DFT results

HfVAl$_{2}$N$_{2}$ [Amm2] was studied in r2SCAN meta-GGA, where its formation energy equals -0.61 eV per atom.
Within PET-OMat-S (machine-learned potential), Hf8NiAu3 [P4/mmm] is found to have an elastic constant C44 of 69.33 GPa, a Poisson's ratio (Hill average) of 0.324, a longitudinal speed of sound in a polycrystal of 3.685 km/s, a transverse speed of sound in a polycrystal of 1.879 km/s and an elastic Debye temperature of 231.3 K.
Within DFT (PBEsol), Rb$_{2}$ZnGeSe$_{4}$ [P4/nbm] is found to have a volume of 27.3 Å³ per atom.
Lu$_{2}$TeS [R$\bar{3}$m] was studied in PET-OMat-S (machine-learned potential), where its lowest optical phonon at the zone centre (negative if imaginary) equals 99.41 cm⁻¹.
TaPtS$_{3}$Se [P3m1] was studied in rVV10, where its formation energy equals -0.69 eV per atom.
Within PET-OMat-S (machine-learned potential), CrNi$_{2}$Rh [P4/mmm] is found to have a shear modulus (Hill average) of 105.9 GPa, a Young's modulus (Hill average) of 268.6 GPa, an elastic constant C11 of 281.7 GPa, an elastic constant C12 of 142.2 GPa, an elastic constant C13 of 149.1 GPa and an elastic constant C33 of 291.4 GPa.
Within DFT (PBEsol), RhCu$_{5}$Ir$_{3}$ [Imm2] is found to have a calculated band gap of 0.00 eV.
As$_{4}$GeS$_{8}$ [F$\bar{4}$3m] (under 4.5 GPa pressure) was studied in r2SCAN meta-GGA, where its onset of strong absorption (10 per μm) equals 1.869 eV, its reflectance at 589 nm equals 40.02 %, its refractive index at 589 nm equals 4.227, its extinction coefficient at 589 nm equals 0.930, its refractive index at 193 nm equals 1.701 and its extinction coefficient at 193 nm equals 2.186.
Hf [Pm$\bar{3}$n] was studied in WC, where its calculated band gap equals 0.00 eV. Experiment gives Hf (P63/mmc) a band gap of 0 eV (a metal, no gap).
In$_{3}$Al$_{2}$As$_{2}$Sb$_{3}$ [R3m] was studied in r2SCAN meta-GGA, where its lattice constant a equals 4.384 Å, its lattice constant c equals 54.20 Å, its density equals 5.045 g/cm³ and its mean distance to the nearest neighbour equals 2.662 Å.
Within SevenNet-0 (machine-learned potential), CsAu2Br3 [Cmcm] (remark: doubtful: it relaxed to a cell whose proportions differ from the given one's by over 8%) is found to have a lowest optical phonon at the zone centre (negative if imaginary) of -28.45 cm⁻¹.
Ta$_{4}$Fe$_{2}$NiPtSn$_{4}$ [I$\bar{4}$] was studied in HSE06 hybrid DFT, where its volume equals 18.0 Å³ per atom.
BaSrIn$_{4}$O$_{8}$ [P1] was studied in DFT (PBEsol), where its volume equals 15.8 Å³ per atom.
V$_{2}$Pd [Cmmm] was studied in PET-OMAD-S (machine-learned potential), where its transverse speed of sound in a polycrystal equals 2.273 km/s and its elastic Debye temperature equals 321.6 K.
Within PET-OMat-S (machine-learned potential), MgHg3Se2Te2 [P3m1] is found to have a shear modulus (Hill average) of 12.83 GPa, a Young's modulus (Hill average) of 34.47 GPa, an elastic constant C11 of 54.92 GPa, an elastic constant C12 of 31.02 GPa, an elastic constant C13 of 23.49 GPa and an elastic constant C33 of 63.97 GPa.
Mg$_{3}$PN$_{3}$ [P6$_{3}$/mmc] (under 1.5 GPa pressure) was studied in r²SCAN-L, where its volume equals 12.7 Å³ per atom.
AgBaOH [P4/nmm] was studied in MACE-MPA-0 (machine-learned potential), where its lowest optical phonon at the zone centre (negative if imaginary) equals -198.9 cm⁻¹.
LiNbRhIn [F$\bar{4}$3m] was studied in DFT (PBEsol), where its electron effective mass equals 0.30 electron masses.
Sb$_{7}$O$_{5}$F$_{11}$ [C2] (under 7.5 GPa pressure) was studied in r2SCAN meta-GGA, where its electron effective mass equals 1.08 electron masses.
beta-Ga$_{2}$O$_{3}$ was studied in DFT (PBEsol), where its lowest optical phonon at the zone centre (negative if imaginary) equals 105.6 cm⁻¹, its mean electronic relative permittivity equals 4.119 and its long-wavelength refractive index (mean over directions) equals 2.030. As measured, it has an electronic permittivity of 3.7 (square of refractive index) and a refractive index of 1.95 (β, at 589 nm).
C$_{10}$H$_{4}$F$_{2}$O$_{2}$Se [Pnma] was studied in HSE06+D3, where its calculated band gap equals 4.22 eV.
RbCuMgS2 [Cmme] was studied in r2SCAN meta-GGA (remark: without LO-TO splitting), where its highest zone-center phonon equals 406 cm⁻¹.
Sc3SnC2 [P63/mmc] was studied in HSE06 hybrid DFT, where its density of states within about 0.4 eV of the Fermi level equals 0.473 states/eV per atom, its elastic constant C11 equals 121.5 GPa, its elastic constant C12 equals 176.3 GPa, its elastic constant C13 equals 32.82 GPa, its elastic constant C33 equals 192.2 GPa and its elastic constant C44 equals 48.27 GPa.
Within r²SCAN+D3(BJ), CdS [R$\bar{3}$m] is found to have a bulk modulus of 34 GPa. Measurements on CdS (wurtzite, P63mc) find a bulk modulus of 62 GPa (298 K).